Computed values

LiNO₃ (space group R3̄c) | vdW-DF2 (remark: without LO-TO splitting) | highest zone-center phonon frequency 1220 cm⁻¹ [lab value: highest zone-centre phonon 1385 cm⁻¹ (single crystal, polarized Raman spectroscopy)]